Computed values

InZrCu4 in F-43m, #216
functional: PBEsol
atomic volume: 14.3 Å³ per atom

Ta5WCo4 in P4/mmm
functional: PBEsol
atomic volume: 14.4 Å³ per atom

AuAg in I41/amd, #141, input cell in Fddd, No. 70
functional: PBEsol
atomic volume: 16.8 Å³ per atom

CGa4F6O in R3m, #160, under an applied pressure of 1 GPa
functional: HSE06+D3
atomic volume: 17.6 Å³ per atom

In2Ga3P5 in Imm2, -1.6% biaxial strain in the (100) plane
functional: PBEsol
atomic volume: 21.6 Å³ per atom

Mn2Fe3Co2 in I4mm, #107
functional: MEAM (force field)
atomic volume: 11.7 Å³ per atom

Mn5Ir4 in I4/mmm, #139, under an applied pressure of 6 GPa
functional: MACE-MPA-0 (machine-learned potential)
remark: not the ground state
atomic volume: 12.4 Å³ per atom

Cr5B3 in I4/mcm
functional: PBEsol
atomic volume: 8.9 Å³ per atom
experimental value: volume 9.18 Å³/atom (diffraction)

Mo2FeGaN in P4/mmm
functional: PET-OMat-S (machine-learned potential)
atomic volume: 12.8 Å³ per atom

In2Sn in Fm-3m, #225
functional: r2SCAN
atomic volume: 30.8 Å³ per atom

In4ZnS3 in P2/c, #13
functional: r2SCAN
atomic volume: 22.3 Å³ per atom

Fr2Ni2Br3Cl3 in R-3m, #166
functional: PBEsol
remark: doubtful
atomic volume: 24.4 Å³ per atom